Simulation summary

At the DFT-PBEsol level, YInN2 (space group R-3m) (in the ScInN2 lattice) shows a calculated minimum direct band gap of 1.069 eV.

According to DFT-PBE, MgGeO3 (magnesium metagermanate) (space group R32) (-1.6% biaxial strain parallel to (11-20)) has a calculated minimum direct band gap of 2.965 eV. In the lab, unstrained MgGeO3 (Pbca) shows an optical gap of 5.68 eV (polycrystal, 295 K, diffuse reflectance).

According to DFT-HSE06, MgSnSiO5 (space group Amm2) (uniaxial strain ε = +0.8% along [001]) has a calculated minimum direct band gap of 4.320 eV.

At the r²SCAN0 level, GeHfO4 (space group Cmmm) shows a calculated minimum direct band gap of 4.348 eV.

According to HSE06@PBE, CsInCl2 (space group Cmcm) (+4.5% [100]/[001] shear strain) has a calculated minimum direct band gap of 2.649 eV.

According to HSE06@PBE, WMoS4 (space group P-3m1) has a calculated minimum direct band gap of 2.197 eV. In the lab, Mo0.5W0.5S2 (alloy, 2H, P63/mmc) shows a smallest direct gap of 1.94 eV (80 K, reflectance spectroscopy).

According to HSE06@PBE, PdSe2O5 (space group C2/c) (+6.75% [001]/[010] shear strain) has a calculated minimum direct band gap of 2.482 eV.

At the GW (G₀W₀@PBE) level, stishovite (SiO2) (space group P42/mnm) (+1.5% uniaxial strain along [100]) shows a calculated minimum direct band gap of 7.827 eV. Experiment gives unstrained SiO2 (P42/mnm) an optical gap of 8.75 eV (single crystal, 290 K, optical absorption threshold).